DFT results

Y$_{2}$Mg$_{3}$Zn$_{5}$ [No. 38] was studied in PET-MAD-S 1.6 (machine-learned potential) (remark: without LO-TO splitting), where its maximum zone-center phonon frequency (no LO-TO splitting) equals 316 1/cm.

HgBaBi [P-6m2] was studied in DFT-PBEsol (remark: without LO-TO splitting), where its maximum zone-center phonon frequency (no LO-TO splitting) equals 106 1/cm.

Sn$_{3}$MgO$_{4}$ [No. 38] (+1.6% isotropic strain within the (001) plane) was studied in PBE+D3(BJ) (remark: without LO-TO splitting), where its maximum zone-center phonon frequency (no LO-TO splitting) equals 543 1/cm.

Pb$_{6}$S$_{3}$SeTe$_{2}$ [No. 12] was studied in PET-MAD-S 1.6 (machine-learned potential) (remark: without LO-TO splitting), where its maximum zone-center phonon frequency (no LO-TO splitting) equals 183 1/cm.

AlTaO$_{4}$ [No. 141] was studied in PET-OMAD-S (machine-learned potential) (remark: without LO-TO splitting), where its maximum zone-center phonon frequency (no LO-TO splitting) equals 951 1/cm.

InGa3AlSb5 [Imm2] was studied in MACE-MPA-0 (machine-learned potential) (remark: without LO-TO splitting), where its maximum zone-center phonon frequency (no LO-TO splitting) equals 287 1/cm.

Within DFT-PBE, InBSb$_{2}$ [No. 115] (+2% isotropic strain within the (001) plane) (remark: without LO-TO splitting) is found to have a maximum zone-center phonon frequency (no LO-TO splitting) of 457 1/cm.

Within DFT-PBEsol, NaPb3 [Pm-3m] (remark: without LO-TO splitting) is found to have a maximum zone-center phonon frequency (no LO-TO splitting) of 145 1/cm.

CdZnSe$_{2}$ [No. 160] was studied in DFT-r2SCAN (remark: without LO-TO splitting), where its maximum zone-center phonon frequency (no LO-TO splitting) equals 227 1/cm.

Within DFT-r2SCAN, KInSe$_{2}$ [No. 115] (remark: without LO-TO splitting) is found to have a maximum zone-center phonon frequency (no LO-TO splitting) of 220 1/cm.

Within PET-OMat-S (machine-learned potential), Pb$_{2}$SeTe [No. 156] (remark: without LO-TO splitting) is found to have a maximum zone-center phonon frequency (no LO-TO splitting) of 113 1/cm.

MoSeTe [P-6m2] (-2.25% biaxial strain in the (0001) plane) was studied in PBE+D3(BJ) (remark: without LO-TO splitting), where its maximum zone-center phonon frequency (no LO-TO splitting) equals 344 1/cm.

Within PET-MAD-S 1.6 (machine-learned potential), Ag$_{2}$CuAl [No. 25] (remark: without LO-TO splitting) is found to have a maximum zone-center phonon frequency (no LO-TO splitting) of 265 1/cm.

Within SevenNet-0 (machine-learned potential), InScGaAlS$_{6}$ [No. 146] (remark: without LO-TO splitting) is found to have a maximum zone-center phonon frequency (no LO-TO splitting) of 338 1/cm.

A two-dimensional (2D) nanosheet of WMoTe$_{4}$ (+1.6% in-plane biaxial strain) was studied in Stillinger-Weber (force field) (remark: without LO-TO splitting), where its maximum zone-center phonon frequency (no LO-TO splitting) equals 316 1/cm.

TlScTi$_{2}$S$_{6}$ [No. 25] was studied in PET-OMat-S (machine-learned potential) (remark: without LO-TO splitting), where its maximum zone-center phonon frequency (no LO-TO splitting) equals 422 1/cm.

Within SevenNet-l3i5+D3(BJ) (machine-learned potential), In$_{2}$PAs [No. 115] (-2% uniaxial strain parallel to [001]) (remark: without LO-TO splitting) is found to have a maximum zone-center phonon frequency (no LO-TO splitting) of 323 1/cm.

Within PBE+D3, GeSSe [No. 156] (+1% uniaxial strain parallel to [1$\bar{1}$00]) (remark: without LO-TO splitting) is found to have a maximum zone-center phonon frequency (no LO-TO splitting) of 346 1/cm.

Within MACE-MPA-0+D3(BJ) (machine-learned potential), β-GaAlO$_{3}$ [No. 12] (+3.6% biaxial strain in (010), no Poisson relaxation) (remark: without LO-TO splitting) is found to have a maximum zone-center phonon frequency (no LO-TO splitting) of 709 1/cm.

BP [P-6m2] was studied in rev-vdW-DF2 (remark: without LO-TO splitting), where its maximum zone-center phonon frequency (no LO-TO splitting) equals 966 1/cm. As measured, BP (zinc blende, F-43m) has a highest zone-centre phonon of 794 cm⁻¹ (300 K, Raman scattering).

Ruddlesden-Popper Ba$_{2}$PbO$_{4}$ [No. 139] (shear strain of +5.4% between the [001] and [110] directions) was studied in PET-OMAD-S (machine-learned potential) (remark: without LO-TO splitting), where its maximum zone-center phonon frequency (no LO-TO splitting) equals 547 1/cm.

Within DFT-PBE, InSc$_{2}$N$_{3}$ [No. 164] (remark: without LO-TO splitting) is found to have a maximum zone-center phonon frequency (no LO-TO splitting) of 601 1/cm.

Within PET-OMat-S (machine-learned potential), InGa$_{5}$NSb$_{5}$ [No. 25] (remark: without LO-TO splitting) is found to have a maximum zone-center phonon frequency (no LO-TO splitting) of 311 1/cm.

B1 CdTe was studied in DFT-PBE (remark: without LO-TO splitting), where its maximum zone-center phonon frequency (no LO-TO splitting) equals 68 1/cm. In experiments on CdTe (F-43m), the highest zone-centre phonon is 141 cm⁻¹ (Raman scattering).